RhCo$_2$NiAl$_4$ [No. 123] by DFT (PBE) => density of states within about 0.4 eV of the Fermi level 0.433 states/eV per atom, spin polarisation near the Fermi level 16.24 %, largest spin moment on one atom 0.465 μB
Al$_3$P$_2$As(11$\bar{2}$0) surface [No. 156], 7.8 Å film by DFT (PBE) => electron affinity 4.35 eV
ReFe$_3$ [No. 194], Re-site Ti, 1 in 6 by DFT (PBE) (remark: doubtful: the average over energy may be far from the value at the Fermi level itself, and can even change the other way) => density of states within about 0.4 eV of the Fermi level 1.172 states/eV per atom
CoNiSi$_2$(0 1 0) surface [No. 31], 15.5 Å film by DFT (PBEsol) => work function 4.97 eV
KO$_3$Br, (11-20) film, about 12 Å thick by PBE0@PBE => ionization potential 7.94 eV
LiCuClBr(11$\bar{2}$0) surface [No. 156], 15.5 Å film by r2SCAN+D3(BJ) => theoretical smallest direct gap 2.245 eV
InAl$_3$AsBi$_3$ [No. 8] by DFT (LDA) (remark: doubtful: it includes the strain energy of another functional's geometry) => formation energy -0.06 eV/atom
SnSi$_4$Ge$_4$C [No. 8] by PET-OMAD-S (machine-learned potential) => longitudinal speed of sound in a polycrystal 5.619 km/s, transverse speed of sound in a polycrystal 3.152 km/s, elastic Debye temperature 388.1 K
CdSiSeTe$_2$ [No. 160], sheet, 1 layer by optB88-vdW => density of states within about 0.2 eV of the Fermi level 0.417 states/eV per atom
ZrWSe$_2$Te$_2$ [No. 156], Zr-site Ga, 1 in 4 by DFT (PBE) => density of states within about 0.4 eV of the Fermi level 0.196 states/eV per atom
Li16Nb2N8O [R-3], neutral N vacancy (site 1 of 2), 27-atom cell, from the pure elements by vdW-DF => formation energy 4.86 eV
Ti3Co3Si2Ge [P-6] by PET-OMat-S (machine-learned potential) => volume 13.2 Å³/atom
MoAl12 [Im-3], (001) surface, 11.4 Å film by PET-OMAD-S (machine-learned potential) => surface energy 1.27 J/m2
In3Al3P3Sb2As [Pmm2] by DFT (PBE) => density 4.332 g/cm³, mean distance to the nearest neighbour 2.525 Å, lattice constant a 4.203 Å, lattice constant b 12.91 Å, lattice constant c 5.909 Å, mean distance from As to its 4 nearest neighbours 2.653 Å
β-nickel monoaluminide(1 1 0) surface, 12.1 Å film by DFT (r2SCAN) => density of states within about 0.2 eV of the Fermi level 0.461 states/eV per atom
Cu$_4$BN$_2$Cl [No. 123], neutral N vacancy, 32-atom cell by DFT (PBEsol) => theoretical gap between filled and empty levels 0.000 eV
polar orthorhombic hafnia(1 0 0) surface [No. 29], 5.3 Å film by PBE0@PBE => ionization potential 8.90 eV
K$_4$ZnAs$_2$ [No. 166] by DFT (PBE) => volume 37.5 Å³/atom [lab value: volume = 36.67 Å³/atom (293 K, diffraction)]
Al3NP2 [P3m1], Ge substituting for N, 1 in 4 by PBE+D3(BJ) => net spin moment of the cell 0.943 μB, largest spin moment on one atom 0.442 μB
copper (Cu) [No. 225] by DFT (PBEsol) => volume 11.5 Å³/atom [lab value: volume = 11.81 Å³/atom (diffraction)]
cubic cadmium telluride(1 1 0) surface, 4.7 Å film by DFT (PBE) => mean distance to the nearest neighbour 2.774 Å, distance between the film's outermost nuclei 2.829 Å, shortest distance between two atoms 2.774 Å
MnFeCo$_2$ [No. 123] by DFT (PBEsol) => density of states within about 0.4 eV of the Fermi level 0.670 states/eV per atom, spin polarisation near the Fermi level 25.11 %, largest spin moment on one atom 2.788 μB, energy of mixing from MnFe3 and MnCo3 in the P4/mmm structure -82.12 meV/atom
CdCu$_2$(1 1 0) surface [No. 139], 10.9 Å film by DFT (PBE) => mean distance to the nearest neighbour 2.569 Å, distance between the film's outermost nuclei 9.095 Å, shortest distance between two atoms 2.465 Å
FeTi$_2$P$_2$Cl$_2$(0 1 0) surface [No. 8], 8.2 Å film by DFT (PBEsol) (remark: doubtful) => surface energy 0.65 J/m2